{"formula": "SrIrRhB2", "sg": "I-4m2", "xc": "MACE-MPA-0 (machine-learned potential)", "remark": "without LO-TO splitting", "highest optical phonon frequency at Γ [1/cm]": 543}
{"formula": "Sr2RuGa", "sg": "#160", "case": "(0001) biaxial strain, ε = -1.5%", "xc": "DFT-HSE06", "atomic volume [Å³ per atom]": 32.4}
{"formula": "Ag10InSn", "sg": "#12", "case": "(001) biaxial strain, ε = +3%", "xc": "DFT-r2SCAN", "lowest zone-center optical phonon frequency (negative if imaginary) [1/cm]": 29.88}
{"formula": "Ga2B2P3Sb", "sg": "#160", "xc": "DFT-r2SCAN", "remark": "without LO-TO splitting", "highest optical phonon frequency at Γ [1/cm]": 752}
{"formula": "Zr4Cu", "sg": "#139", "case": "in the unit cell of Zr4Ag", "xc": "DFT-PBEsol", "DOS within ~0.2 eV of EF [states/eV per atom]": 0.901, "unscreened plasma energy averaged over polarisation directions [eV]": 2.980, "Drude plasma energy ħω_p along the c axis [eV]": 2.653, "direction-averaged ρλ [10⁻¹⁶ Ω m²]": 19.16, "basal-plane ρλ [10⁻¹⁶ Ω m²]": 17.32, "c-axis resistivity–mean free path product [10⁻¹⁶ Ω m²]": 24.32}
{"formula": "In2GeS", "sg": "#166", "xc": "DFT-PBEsol", "Debye temperature (elastic) [K]": 188.6}
{"formula": "AuIn3As2Te2", "sg": "P-4m2", "case": "at 4 GPa", "xc": "DFT-PBEsol", "remark": "without LO-TO splitting", "highest optical phonon frequency at Γ [1/cm]": 229}
{"formula": "Ca4Sn6AlZn", "sg": "#1", "xc": "DFT-HSE06", "heat of formation [eV per atom]": -0.41}
{"formula": "Ca3Ag2Al", "sg": "#65", "xc": "DFT-PBEsol", "bulk modulus B [GPa]": 42}
{"formula": "YBi3S4Se2", "sg": "#6", "xc": "rVV10", "atomic volume [Å³ per atom]": 27.7}
{"formula": "CrMo2Pd6Zn3", "sg": "#65", "xc": "DFT-r2SCAN", "remark": "not the ground state", "lowest zone-center optical phonon frequency (negative if imaginary) [1/cm]": 90.23}
{"formula": "SiGe", "sg": "#186", "case": "(10-10) biaxial strain, ε = -0.5%", "measured": "Si0.5Ge0.5 (alloy, amorphous): optical gap 1.45 eV (film, hydrogenated a-Si,Ge:H, about 50 at.% Ge, glow discharge, Tauc plot)", "xc": "DFT-HSE06", "calculated energy band gap [eV]": 1.00}
{"formula": "SnPt3S8", "sg": "P-3m1", "xc": "r2SCAN+D3(BJ)", "atomic volume [Å³ per atom]": 19.6}
{"formula": "zinc-blende aluminum arsenide", "sg": "#216", "case": "under an applied pressure of 6 GPa", "measured": "AlAs (zinc blende, F-43m) at ambient pressure: smallest direct gap 2.9 eV (photoresponse of surface barrier contact)", "xc": "PBE0@PBE", "calculated minimum direct energy gap [eV]": 4.080}
{"formula": "2H-YCuO2", "sg": "P63/mmc", "case": "-1.6% biaxial strain in the (10-10) plane", "xc": "vdW-DF3-opt1", "calculated minimum direct energy gap [eV]": 2.782}
{"formula": "MgHgSn2As4", "sg": "I-4", "xc": "MGGAC", "CBM effective mass [m_e]": 0.08}
{"formula": "In3BP3Sb", "sg": "#38", "xc": "HSEsol+SOC", "calculated energy band gap [eV]": 0.81}
{"formula": "HP-Bi2O3", "sg": "P31c", "case": "+1.6% biaxial strain in the (10-10) plane", "measured": "unstrained Bi2O3 (α, monoclinic, P21/c): band gap 2.85 eV", "xc": "DFT-HSE06", "calculated energy band gap [eV]": 2.78}
{"formula": "SrCa3Te2S2", "sg": "Cmmm", "case": "+1.5% biaxial strain in the (001) plane", "xc": "PET-MAD-S 1.6 (machine-learned potential)", "E_strain [meV per atom]": 3.803, "avg. in-plane stress (+ = tension) [GPa]": 1.341}
{"formula": "InGaMo2O8", "sg": "#164", "xc": "DFT-PBEsol", "remark": "doubtful", "harmonic mean of the directional hole effective masses [m_e]": 1.940}
{"formula": "K2HfBr6 (potassium hexabromohafnate)", "sg": "#12", "xc": "DFT-r2SCAN", "remark": "without LO-TO splitting", "highest optical phonon frequency at Γ [1/cm]": 203}
{"formula": "Fe (iron)", "sg": "#225", "case": "under an applied pressure of 2.5 GPa", "measured": "Fe (Im-3m) at ambient pressure: band gap 0 eV (a metal, no gap)", "xc": "DFT-PBEsol", "remark": "doubtful", "calculated energy band gap [eV]": 0.00}
{"formula": "ZnSn3O4", "sg": "#25", "xc": "DFT-HSE06", "remark": "doubtful: it includes the strain energy of another functional's geometry", "heat of formation [eV per atom]": -1.17}
{"formula": "K3NaMoWO8", "sg": "#156", "case": "uniaxial [11-20] strain of +1%, laterally clamped", "xc": "SCAN0", "remark": "doubtful: the cells may differ in a second way, such as a distortion that only some of them made, so their differences needn't come from the stated change", "calculated minimum direct energy gap [eV]": 7.400}